rMS-RPBEl gives a thin (010)-oriented layer of Ru2CuAl3 (about 12 Å thick ({110} on the underlying cubic axes), with Co for the outermost Ru) a magnetic moment of 0.2 μB per atom.
r²SCAN gives GdCrO4 (I4_1/amd) a magnetic moment of 1.3 μB per atom. Experiment gives it a saturation moment per atom of 1.312 μB (powder, 4 K, SQUID magnetometry at 9 T).